Benchmark for uklonskovite (NaMg(SO4)F·2H2O)

Volume: calculated: HSE06 9.91 Å³/atom; r²SCAN 9.64 Å³/atom | experiment: 9.78 Å³/atom (diffraction)
Density: calculated: r²SCAN 2.44 g/cm³; HSE06 2.38 g/cm³ | experiment: 2.414 g/cm³ (uklonskovite, calculated from X-ray cell); 2.42 g/cm³ (uklonskovite, measured specific gravity)